First-principles data

formula	symmetry	system	functional	calculated band gap [eV]	experimental value
monoclinic GaAlO3	-	[010], [001] shear strain component = +1.8%	GGA-PBE	3.25	GaAlO3 (alloy, R-3c): band gap = 6.45 eV (film, XPS energy-loss onset)
orthorhombic PdNiGe2	Pmn21, No. 31	uniaxial [100] strain of +1%, laterally clamped	GGA-PBEsol	0.00	-